Calculations on Pd1 Sn1 Th1 [F-43m] with SevenNet-l3i5 (machine-learned potential) yield a longitudinal sound velocity vl (polycrystalline) of 3.604 km s⁻¹, an aggregate shear-wave velocity VS of 1.645 km s⁻¹ and an elastic-constant Debye temperature TD of 185.8 K. Experiment gives Pd1 Sn1 Th1 (P63mc) a Debye temperature of 200 K (calorimetric, T^3 term of the relaxation heat capacity below 10 K).
Calculations on Cu2In2SSe3 [C2] with PET-MAD-S 1.6 (machine-learned potential) (remark: without LO-TO splitting) yield a maximum zone-center phonon frequency (no LO-TO splitting) of 290 1/cm.
With PET-OMat-S (machine-learned potential), we obtain for FeB-type TiSi (-3.6% uniaxial deformation along [100]) an E(ε) − E(0) of 9.962 meV/atom and a uniaxial normal stress (compression negative) of -5.843 GPa.
Calculations on wurtzite-derived BeSiN2 with DFT (PBEsol) (remark: doubtful: it includes the strain energy of another functional's geometry) yield a heat of formation of -1.37 eV atom⁻¹.
Calculations on Ag1 Li7 O4 [P-43m] with MACE-MPA-0 (machine-learned potential) yield a lowest optical phonon frequency at Γ (imaginary shown as negative) of -50.06 1/cm.
With DFT (PBE), we obtain for Pt2Ni2GeSi3 [Pm] an a-axis length of 5.464 Å, a lattice constant b of 3.496 Å, a c lattice constant of 5.918 Å, a mass density of 9.760 g/cm^3, a mean nearest-neighbor separation of 2.369 Å and a lattice angle β of the conventional cell of 90.22 degrees.
With DFT (PBEsol), we obtain for H6 Si1 Zn1 [Imma] a direction-averaged hole mass mh (harmonic mean) of 0.519 m_e.
With DFT (LDA), we obtain for Al1 Ba2 O6 Ta1 [P4/mmm] (remark: doubtful: it includes the strain energy of another functional's geometry) a heat of formation of -3.34 eV atom⁻¹.
With DFT (r2SCAN), we obtain for Al1 Ga4 N6 Y1 [Cm] (remark: doubtful: it includes the strain energy of another functional's geometry) a heat of formation of -0.91 eV atom⁻¹.
Calculations on Al2 Ta1 Zr1 [P3m1] with PET-MAD-S 1.6 (machine-learned potential) yield a V/N of 18.2 Å³ per atom.
Calculations on a freestanding sheet of Nb1 S1 Se1 (-0.75% equibiaxial in-plane strain) with DFT (PBE) yield a mean nearest-neighbor separation of 2.517 Å, an out-of-plane distance between the outermost atoms of 3.248 Å, a d_min(Se–first shell) of 2.614 Å and a largest Se–ligand distance in the first coordination shell of 2.614 Å.
Calculations on a freestanding sheet of Cd1 Cl4 Mn1 (uniaxial ΔL/L0 = +2% along the in-plane direction orthogonal to a shortest lattice vector) with DFT (PBE) yield a net magnetic moment μ of 0.83 μ_B/atom.
Calculations on As1 Fe4 P1 [P4mm] (-1.2% equibiaxial strain in (001)) with DFT (PBEsol) yield a density of states N(E) averaged over approximately EF ± 0.4 eV of 0.998 states/eV per atom, a largest single-site spin moment (m_max) of 1.801 μ_B and a mean biaxial stress (tension positive) of -3.194 GPa.
Calculations on Ga1 Li2 Pt1 [F-43m] (+3% equibiaxial strain in (110), other strain components zero) with DFT (PBEsol) yield a mean nearest-neighbor separation of 2.626 Å, a d_min(Pt–first shell) of 2.631 Å and a largest Pt–ligand distance in the first coordination shell of 2.682 Å.
Calculations on Br1 Cl5 Rb1 Tl5 [Pmmm] (-2.4% equibiaxial strain in (001), other strain components zero) with DFT (PBE) yield an average electron effective mass of 0.36 m_e.
With DFT (PBE), we obtain for diamond (C) a calculated Eg of 4.14 eV. Experimentally, it has a band gap of 5.5 eV (diamond, bulk).